calcium metatantalate (CaTa₂O₆) [#12] by v2-sregTM => calculated bandgap 4.42 eV [expt.: CaTa2O6 (phase not stated): band gap 4.0 eV]
C₁₄H₈N₂Se₃ [#29], under 4 GPa pressure by HSE06+D3 => calculated bandgap 1.86 eV
C₁₂H₉NOS₂ [#14] by HISS => calculated bandgap 3.95 eV
Ba2BiTaO6 [R-3], at 9 GPa by r2SCAN => calculated bandgap 2.71 eV [expt.: Ba2BiTaO6 (R-3): band gap 3.2 eV (film, 40 nm, optical absorption)]
HfGa2-type Al₂Ti, -0.75% equibiaxial strain in (001) by PBEsol+DMFT => calculated bandgap 0.00 eV
SrNbNO2 [P4mm] by MS2 => calculated bandgap 1.44 eV [expt.: SrNbNO2 (perovskite, I4/mcm): band gap 1.8 eV (powder, UV-vis diffuse reflectance spectroscopy)]
alpha-tin monoxide [#129], [001], [110] shear strain component = +2.4% by HISS => calculated bandgap 0.47 eV [expt.: unstrained SnO (P4/nmm): band gap 0.7 eV]
AuCu₂GaSe₄ [#121], -1% equibiaxial strain in (100) by PBEsol => calculated bandgap 0.00 eV
C₄H₆N₆O₃ [#15], +2.4% equibiaxial strain in (001) by HISS => calculated bandgap 4.13 eV
Rb2PbTe2 [Ibam], -0.75% biaxial strain in the (001) plane by HSE06 => calculated bandgap 1.94 eV
Ag₃NaTe₄Ti [#215] by sX-LDA => calculated bandgap 1.71 eV
Cu₄PbS₄Se₂Si [#8] by LDA (VWN) => calculated bandgap 0.00 eV